Calculated properties

r2SCAN+rVV10 run on ScSnSbS5 in P21/m finished: cell volume per atom = 24 Å³/atom
DFT-r2SCAN run on PtSn4 in Ccce finished: cell volume per atom = 24 Å³/atom; vs observed: volume 23.39 Å³/atom (diffraction)
r2SCAN+U+rVV10 run on TiSnO2 in P2/m finished: cell volume per atom = 15 Å³/atom
r2SCAN+rVV10 run on ordered Sn0.5Ge0.5Sb in Cm, without spin polarization finished: cell volume per atom = 30 Å³/atom